HSE06 with spin-orbit coupling run on PtRb2As2 (#63) finished: band gap with spin-orbit coupling in HSE06 = 1.16 eV, spin splitting at the valence edge in HSE06 = 0.000 meV, Rashba coefficient of the valence edge in HSE06 = 0.00 eV Å, spin splitting at the conduction edge in HSE06 = 0.000 meV, Rashba coefficient of the conduction edge in HSE06 = 0.00 eV Å, valley splitting of the valence edge in HSE06 = 0.000 meV
HSE06 with spin-orbit coupling run on Al2MgTe4 (#82) finished: band gap with spin-orbit coupling in HSE06 = 2.65 eV, spin splitting at the valence edge in HSE06 = 17 meV, Rashba coefficient of the valence edge in HSE06 = 0.06 eV Å, spin splitting at the conduction edge in HSE06 = 0.000 meV, valley splitting of the valence edge in HSE06 = 0.000 meV, excess of the least direct gap over the band gap with spin-orbit coupling in HSE06 = 0.01 eV
HSE06 with spin-orbit coupling run on HgLiCsCl4 (#82) finished: band gap with spin-orbit coupling in HSE06 = 4.73 eV, spin splitting at the valence edge in HSE06 = 13 meV, Rashba coefficient of the valence edge in HSE06 = 0.12 eV Å, share of the valence edge's spins on one axis in HSE06 = 92 %, overall share of the valence edge's spins on one axis in HSE06 = 50 %, spin splitting at the conduction edge in HSE06 = 0.000 meV
HSE06 with spin-orbit coupling run on ZrCuCsTe3 (#63) finished: band gap with spin-orbit coupling in HSE06 = 0.00 eV
HSE06 with spin-orbit coupling run on CsCdBr3 (Pnma) finished: band gap with spin-orbit coupling in HSE06 = 4.22 eV, spin splitting at the valence edge in HSE06 = 0.000 meV, Rashba coefficient of the valence edge in HSE06 = 0.00 eV Å, spin splitting at the conduction edge in HSE06 = 0.000 meV, Rashba coefficient of the conduction edge in HSE06 = 0.00 eV Å, valley splitting of the valence edge in HSE06 = 0.000 meV; vs measured: CsCdBr3 (P63/mmc): optical gap 4.1 eV (experimental value quoted from earlier work)
HSE06 with spin-orbit coupling run on Sb2Te2Se (P-3m1) finished: band gap with spin-orbit coupling in HSE06 = 0.17 eV, spin splitting at the valence edge in HSE06 = 0.000 meV, Rashba coefficient of the valence edge in HSE06 = 0.00 eV Å, spin splitting at the conduction edge in HSE06 = 0.000 meV, Rashba coefficient of the conduction edge in HSE06 = 0.00 eV Å, valley splitting of the valence edge in HSE06 = 0.000 meV; vs measured: Sb2Te2Se (alloy, R-3m): band gap 0.42 eV (98 K, FTIR)
HSE06 with spin-orbit coupling run on Ac2Ba4GeTe5 (#164) finished: band gap with spin-orbit coupling in HSE06 = 0.57 eV, spin splitting at the valence edge in HSE06 = 0.000 meV, Rashba coefficient of the valence edge in HSE06 = 0.00 eV Å, spin splitting at the conduction edge in HSE06 = 0.000 meV, Rashba coefficient of the conduction edge in HSE06 = 0.00 eV Å, valley splitting of the valence edge in HSE06 = 0.000 meV
HSE06 with spin-orbit coupling run on Zr2IBrCl2 (P-1) finished: band gap with spin-orbit coupling in HSE06 = 0.70 eV, spin splitting at the valence edge in HSE06 = 0.000 meV, Rashba coefficient of the valence edge in HSE06 = 0.00 eV Å, spin splitting at the conduction edge in HSE06 = 0.000 meV, Rashba coefficient of the conduction edge in HSE06 = 0.00 eV Å, valley splitting of the valence edge in HSE06 = 0.000 meV
HSE06 with spin-orbit coupling run on AuNa2Sb (#63) finished: band gap with spin-orbit coupling in HSE06 = 0.51 eV, spin splitting at the valence edge in HSE06 = 0.000 meV, Rashba coefficient of the valence edge in HSE06 = 0.00 eV Å, spin splitting at the conduction edge in HSE06 = 0.000 meV, Rashba coefficient of the conduction edge in HSE06 = 0.00 eV Å, valley splitting of the valence edge in HSE06 = 0.000 meV
HSE06 with spin-orbit coupling run on AuCuRb2Cl6 (#139) finished: band gap with spin-orbit coupling in HSE06 = 1.20 eV, spin splitting at the valence edge in HSE06 = 0.000 meV, Rashba coefficient of the valence edge in HSE06 = 0.00 eV Å, spin splitting at the conduction edge in HSE06 = 0.000 meV, Rashba coefficient of the conduction edge in HSE06 = 0.00 eV Å, valley splitting of the valence edge in HSE06 = 0.000 meV
HSE06 with spin-orbit coupling run on Ra2AcBiO6 (R-3) finished: band gap with spin-orbit coupling in HSE06 = 3.24 eV, spin splitting at the valence edge in HSE06 = 0.000 meV, Rashba coefficient of the valence edge in HSE06 = 0.00 eV Å, spin splitting at the conduction edge in HSE06 = 0.000 meV, Rashba coefficient of the conduction edge in HSE06 = 0.00 eV Å, valley splitting of the valence edge in HSE06 = 0.000 meV